## PdAu [R-3m, rhombohedral], +2.4% biaxial strain in the (0001) plane
PBE results
volume: 17.1 Å³/atom

## Pb₂RuSnO₆ [P4/mmm, tetragonal]
PW91 results
density of states within about 0.2 eV of the Fermi level: 0.335 states/eV per atom
spin polarisation near the Fermi level: 5.79 %
largest spin moment on one atom: 0.867 μB

## Li6MgCl8 [Fm-3m]
PBE+D4 results
mean electron effective mass: 0.43 m_e

## IrPtNi2Si4 [Pm]
TPSS results
density of states within about 0.2 eV of the Fermi level: 0.274 states/eV per atom

## InF₃ [Pm-3m, cubic]
PBE results
remark: without LO-TO splitting
highest zone-center phonon frequency: 516 cm-1

## CsI [Fm-3m, cubic]
LDA results
mean electron effective mass: 0.31 m_e
measured: CsI (CsCl type, Pm-3m): electron mass = 0.96 m_e (polaron mass)

## SrCoSO [Cmcm], on the lattice of BaCoSO
PBE results
mean distance to the nearest neighbour: 2.282 Å
mean distance from the Sr site to its 10 nearest neighbours: 3.110 Å

## SiGe [Cm], +0.8% biaxial strain in the (001) plane
PBE results
energy relative to the unstrained cell: 1.534 meV/atom
mean in-plane stress, positive in tension: 1.391 GPa

## In₄SbBi₃ [P4mm, tetragonal]
PBE+D3(BJ) results
volume: 29.4 Å³/atom

## K₄CuAgP₂ [C2/m, monoclinic], +1.5% biaxial strain in the (100) plane
HSE06 results
calculated smallest direct gap: 1.832 eV

## alpha-GaN, +2.4% biaxial strain in the (11-20) plane
PBEsol results
static dielectric constant: 11.1
measured: unstrained GaN (P63mc): static permittivity = 8.9 (300 K)

## ordered In₀.₅Ga₀.₃₇₅Al₀.₁₂₅N [P-4, tetragonal]
PBEsol results
hole mass (harmonic mean over directions): 0.203 m_e

## Zn₃SSeTe [P3m1, trigonal], -0.75% biaxial strain in the (0001) plane
GW (G0W0 from PBE) results
calculated band gap: 0.81 eV

## LuAlO₃ [P6₃/mmc, hexagonal]
r2SCAN+rVV10 results
mean electron effective mass: 0.38 m_e

## AuGaSSe [R3m, rhombohedral], on the lattice of AuInSSe
PBE results
mean distance to the nearest neighbour: 2.748 Å
mean distance from the Ga site to its 6 nearest neighbours: 2.748 Å

## PbFe₂SnO₆ [P4/mmm, tetragonal]
PBEsol results
largest spin moment on one atom: 2.531 μB

## La2AuAgSb4 [P-4m2]
r2SCAN results
density of states within about 0.2 eV of the Fermi level: 0.221 states/eV per atom

## Cd2Sb2O7 [C2/m]
r2SCAN results
volume: 15.6 Å³/atom

## SnSe, sheet
PBE results
ionization energy: 4.34 eV

## RuO₂ [Fm-3m, cubic]
MACE-MPA-0 (machine-learned potential) results
volume: 9.7 Å³/atom
measured: RuO2 (P42/mnm): volume = 10.46 Å³/atom (diffraction)

## Ca₆MnN₅ [P6₃/mcm, hexagonal], spins alternating (0001) planes
PBE results
net magnetic moment: 0.00 μB/atom

## GeSi₂O₆ [C2, monoclinic], +1.6% uniaxial strain along [001]
LDA results
calculated band gap: 5.19 eV

## FePtNi₂ [F-43m, cubic]
r2SCAN results
remark: doubtful
density of states within about 0.2 eV of the Fermi level: 2.210 states/eV per atom
mean Fermi velocity: 1.670 10⁵ m/s

## GaAl₆PAs₆ [Imm2, orthorhombic], +4.5% shear strain between [010] and [100]
PBE results
calculated smallest direct gap: 1.329 eV